Comparing methods with experiment: thermal expansion at 300 K

ScAlO3 perovskite (Pnma)
- calculated, first-order quasi-harmonic phonons in HSE06 (with r²SCAN's k-mesh correction): 7.3 10⁻⁶/K
- calculated, DFT-r2SCAN: 7.2 10⁻⁶/K
- calculated, r²SCAN, quasi-harmonic to first order: 7.2 10⁻⁶/K
- calculated, fully quasi-harmonic phonons in HSE06 (with r²SCAN's k-mesh correction): 7.5 10⁻⁶/K
- lab: 9 10⁻⁶/K (283 to 1373 K, high-temperature X-ray powder diffraction)

α-SnS (Pnma)
- calculated, DFT-r2SCAN: 14.09 10⁻⁶/K
- lab: 14.1 10⁻⁶/K (α, 300 K, average over axes)

TiB (Pnma)
- calculated, PET-OMAD-S (machine-learned potential): 6.48 10⁻⁶/K
- calculated, DFT-r2SCAN: 5.781 10⁻⁶/K
- calculated, DFT-PBEsol: 5.644 10⁻⁶/K
- lab: 8.6 10⁻⁶/K

bixbyite In2O3 (Ia-3)
- calculated, DFT-r2SCAN: 6.6 10⁻⁶/K
- lab: 7.2 10⁻⁶/K (300 to 1273 K)
- lab: 6.7 10⁻⁶/K (bixbyite)
- lab: 6.9 10⁻⁶/K (293 K)

wurtzite CdS (P63mc)
- calculated, PET-OMAD-S (machine-learned potential): 3.767 10⁻⁶/K
- calculated, r²SCAN+rVV10: 2.9 10⁻⁶/K
- calculated, DFT-PBEsol: 3.568 10⁻⁶/K
- lab: 4 10⁻⁶/K (hexagonal, 300 K)
- lab: 4.2 10⁻⁶/K (300 to 343 K)

MnAl2O4 spinel (Fd-3m)
- calculated, r²SCAN+U, quasi-harmonic to first order: 5.7 10⁻⁶/K
- calculated, r²SCAN+U: 5.8 10⁻⁶/K
- lab: 7.9 10⁻⁶/K (spinel, mean value)

B2 CsBr
- calculated, DFT (LDA): 37.13 10⁻⁶/K
- calculated, DFT-r2SCAN: 44.96 10⁻⁶/K
- calculated, DFT-PBEsol: 49.94 10⁻⁶/K
- calculated, PET-OMAD-S (machine-learned potential): 52.04 10⁻⁶/K
- lab: 47.9 10⁻⁶/K (293 to 323 K)
- lab: 47.2 10⁻⁶/K (300 K)
- lab: 47 10⁻⁶/K (300 K)

black P (Cmce)
- calculated, r²SCAN+rVV10: 7.3 10⁻⁶/K
- lab: 8.47 10⁻⁶/K (A17 orthorhombic, 298 to 750 K, synchrotron powder XRD)

rock-salt VN
- calculated, DFT-r2SCAN: 4.8 10⁻⁶/K
- lab: 8.1 10⁻⁶/K (fcc)
- lab: 9.2 10⁻⁶/K (293 to 1373 K)
- lab: 9.7 10⁻⁶/K (298 to 1000 K, lattice parameters against temperature)

In2S3 (I41/amd)
- calculated, DFT-r2SCAN: 9.4 10⁻⁶/K
- lab: 6.7 10⁻⁶/K (tetragonal beta, ordered-vacancy defect spinel, along c, 309 to 704 K, temperature-dependent synchrotron powder XRD)
- lab: 11.7 10⁻⁶/K (tetragonal beta, ordered-vacancy defect spinel, in the basal plane, 309 to 704 K, temperature-dependent synchrotron powder XRD)

rock-salt TiC (Fm-3m)
- calculated, DFT-PBEsol: 5.527 10⁻⁶/K
- calculated, DFT-r2SCAN: 5.9 10⁻⁶/K
- calculated, DFT-PBE: 6.008 10⁻⁶/K
- calculated, PET-OMAD-S (machine-learned potential): 4.189 10⁻⁶/K
- calculated, a learned potential, quasi-harmonic to first order, on a structure that the potential relaxed and DFT didn't: 5.4 10⁻⁶/K
- lab: 7.74 10⁻⁶/K (face-centred cubic)

sphalerite ZnSe
- calculated, DFT-r2SCAN: 7.9 10⁻⁶/K
- calculated, DFT (LDA): 6.51 10⁻⁶/K
- calculated, DFT-PBE: 8.695 10⁻⁶/K
- calculated, DFT-PBEsol: 7.315 10⁻⁶/K
- calculated, PET-OMAD-S (machine-learned potential): 6.947 10⁻⁶/K
- lab: 7.2 10⁻⁶/K (300 K)
- lab: 7.1 10⁻⁶/K (sphalerite)

hexagonal WC
- calculated, DFT-PBEsol: 3.419 10⁻⁶/K
- calculated, PET-OMAD-S (machine-learned potential): 3.686 10⁻⁶/K
- calculated, DFT-r2SCAN: 3.6 10⁻⁶/K
- lab: 5.2 10⁻⁶/K (hexagonal, 293 to 2073 K)
- lab: 3.84 10⁻⁶/K (WC type)
- lab: 5 10⁻⁶/K (bulk)

CrB (Cmcm)
- calculated, DFT-PBEsol: 5.493 10⁻⁶/K
- calculated, PET-OMAD-S (machine-learned potential): 6.159 10⁻⁶/K
- calculated, DFT-r2SCAN: 5.44 10⁻⁶/K
- lab: 12.3 10⁻⁶/K (CrB type)
- lab: 12.15 10⁻⁶/K (298 K)

antifluorite Mg2Si
- calculated, DFT-PBEsol: 13.98 10⁻⁶/K
- calculated, PET-OMAD-S (machine-learned potential): 13.39 10⁻⁶/K
- calculated, DFT (LDA): 13.59 10⁻⁶/K
- calculated, DFT-r2SCAN: 13.8 10⁻⁶/K
- calculated, DFT-PBE: 14.72 10⁻⁶/K
- lab: 14.8 10⁻⁶/K (CaF2 type)
- lab: 11.5 10⁻⁶/K (300 K)
- lab: 15.5 10⁻⁶/K

ErPO4 (I41/amd)
- calculated, PBEsol, quasi-harmonic to first order: 4.5 10⁻⁶/K
- calculated, DFT-PBEsol: 4.6 10⁻⁶/K
- lab: 6 10⁻⁶/K (zircon, 293 to 1273 K, dilatometer)